First-principles data

Crystal	Symmetry	Method	Cell volume per atom [A^3/atom]	experiment
Y4Rh3Au	P4/mmm	r2SCAN meta-GGA	20.7	-
Sr2AlO3Cl	P4/nmm	r2SCAN meta-GGA	15.2	-
PrNi2Bi2	P4/nmm	r2SCAN meta-GGA	21.8	-
Th7Ni3	P63mc	r2SCAN meta-GGA	25.9	volume = 26.23 Å³/atom (diffraction)
LaCoRhAs2	P4/nmm	r2SCAN meta-GGA	17.9	-
C13H11IN2O4S	P-1	r²SCAN+rVV10	10.8	-
CaMnZnH6	P63/mmc	r2SCAN meta-GGA	8.6	-
RbPb2Ta3O10	P4/mmm	r2SCAN meta-GGA	14.9	-
ErTmO2(CN2)	P3m1	r2SCAN meta-GGA	13.3	-
TlPbGaS3	Cmcm	r²SCAN+rVV10	26.6	-
MnFe5Ge3	P-31m	r2SCAN meta-GGA	12.6	-
Mg12AgIn3	P4/mmm	r2SCAN meta-GGA	21.6	-
ordered K0.5Na0.5CdBr3	R3	r²SCAN+rVV10	30.0	-
Ca3Cr2Si3O12	Ia-3d	r²SCAN+U	10.8	volume = 10.79 Å³/atom (diffraction)
Mg7(HAsO4)4(AsO4)2	P-1	r2SCAN meta-GGA	11.2	volume = 11.18 Å³/atom (293 K, diffraction)
Sc4Ni2Zn	R-3m	r2SCAN meta-GGA	18.1	-
CuPtSe4	P2/m	r2SCAN meta-GGA	20.8	-
Na2HgGeO4	Pmn21	r2SCAN meta-GGA	14.7	-
Ni2IrSi	Fmmm	r2SCAN meta-GGA	11.7	-
Rb2CdNp3O12	P-1	r²SCAN+U	18.6	-
Ti3ZnC2 MAX phase	-	r2SCAN meta-GGA	12.6	-
MgFe6Al6	Immm	r2SCAN meta-GGA	13.8	-
Nb7Au	P4/mmm	r2SCAN meta-GGA	17.9	-
La3MgCo	Pm-3m	r2SCAN meta-GGA	31.3	-